DFT results

Calculations on ThFe4P2 (P42/mnm) with r²SCAN yield a largest local moment of 2.64 μB, a saturation magnetization of 1.12 T, an unsigned degree of spin polarisation at E_F of 59 % and a magnetic energy difference ΔE = E_other − E_FM (lowest-energy other order) of 57 meV per magnetic atom.
Calculations on EuPt2Al2 (P4/nmm) with r²SCAN (remark: the magnetic order is undecided) yield a largest local moment of 6.78 μB, a saturation magnetization of 0.00 T, an unsigned degree of spin polarisation at E_F of 0.0 % and a magnetic energy difference ΔE = E_other − E_FM (lowest-energy other order) of -4 meV per magnetic atom.
Calculations on double perovskite Ca2FeReO6 with r²SCAN yield a largest local moment of 3.74 μB, a saturation magnetization of 0.00 T and a magnetic energy difference ΔE = E_other − E_FM (lowest-energy other order) of -79 meV per magnetic atom. Measurements on Ca2FeReO6 (P21/c) find an ordered moment of 4 μB (monoclinic double perovskite, low-temperature phase 1, for Fe, 2 K, neutron powder diffraction) and a saturation moment per atom of 0.312 μB (polycrystal, 4 K, extraction magnetometry at 30 T).
With GGA-PBEsol, we obtain for Y2Fe3Co (P63/mmc) a largest local moment of 1.94 μB, a saturation magnetization of 0.75 T, an unsigned degree of spin polarisation at E_F of 9 % and a magnetic energy difference ΔE = E_other − E_FM (lowest-energy other order) of 21 meV per magnetic atom.
Calculations on TaCoNi (Imma) with r²SCAN yield a largest local moment of 1.36 μB, a saturation magnetization of 0.00 T, an unsigned degree of spin polarisation at E_F of 0.0 % and a magnetic energy difference ΔE = E_other − E_FM (lowest-energy other order) of -37 meV per magnetic atom.
With r²SCAN, we obtain for BaRu2O6 (P-31m) a largest local moment of 1.38 μB and a saturation magnetization of 0.00 T.
With r²SCAN, we obtain for YbUN2 (I41/amd) a largest local moment of 1.35 μB, a saturation magnetization of 0.00 T, an unsigned degree of spin polarisation at E_F of 0.0 % and a magnetic energy difference ΔE = E_other − E_FM (lowest-energy other order) of -14 meV per magnetic atom.
Calculations on La2CuRuO6 (P21/m) with r²SCAN (remark: the magnetic order is undecided) yield a largest local moment of 1.10 μB and a saturation magnetization of 0.00 T.